Simulation summary

| Crystal | Symmetry | System | Functional | Cell volume per atom [Å³/atom] | measured |
|---|---|---|---|---|---|
| Rb3K3TeS2Se3 | #146 | - | HISS | 37.2 | - |
| Hf4PdZn | #65 | - | MACE-MPA-0 (machine-learned potential) | 19.6 | - |
| Ga3BiSeTe5 | #8 | - | DFT-LDA | 29.1 | - |
| PtIrAl2 | #119 | - | DFT (PBEsol) | 14.1 | - |
| AlHf2Ti | #123 | - | MACE-MPA-0 (machine-learned potential) | 19.3 | - |
| MgCd3Se2Te2 | Cmm2 | - | DFT (PBEsol) | 30.7 | - |
| Ga4N3As | #25 | - | PET-OMAD-S (machine-learned potential) | 13.6 | - |
| LuScAu2O6 | #10 | +3% biaxial strain parallel to (100) | HISS | 13.8 | - |
| Ca2Nb2O7 (calcium pyroniobate) | #12 | - | r2SCAN+D3(BJ) | 15.8 | Ca2Nb2O7 (Pna21): volume 12.72 Å³/atom (diffraction) |
| In2PSb | #8 | - | SevenNet-l3i5 (machine-learned potential) | 31.3 | - |
| InAlS3 | #12 | - | MACE-MPA-0+D3(BJ) (machine-learned potential) | 22.6 | - |
| Co4AlIn2Ge | #47 | - | CHGNet 0.3.0 (machine-learned potential) | 13.6 | - |
| BeZnTe2 | #115 | - | r2SCAN meta-GGA | 25.5 | - |
| Hf2InC MAX phase | P63/mmc | at 16 GPa | MS0 | 15.8 | - |
| In3GaAs4 | Pmm2 | - | HSE06 hybrid DFT | 27.0 | - |
| Ca3SeC3 | #187 | uniaxially strained by -0.75% along [0001] | SevenNet-l3i5 (machine-learned potential) | 19.1 | - |
| SiGe5O12 | #1 | - | DFT (PBEsol) | 13.4 | - |
| V2GaC | #166 | - | MS-PBEl | 11.9 | - |
| ZrS2 (zirconium(IV) sulfide) | #186 | uniaxially strained by +3% along [11-20] | PET-OMat-S+D3(BJ) (machine-learned potential) | 22.4 | - |
| Mg3Zn2S5 | #12 | - | DFT (PBEsol) | 16.8 | - |
| YSc3S8 | #1 | - | optPBE-vdW | 20.8 | - |
| Na2HfAs2 | #164 | - | PET-OMat-S (machine-learned potential) | 23.4 | - |
| SiGe | #164 | +0.75% biaxial strain parallel to (0001) | TPSS | 21.4 | - |
| LaFe2Ge2 | #139 | - | PET-OMAD-S (machine-learned potential) | 16.6 | - |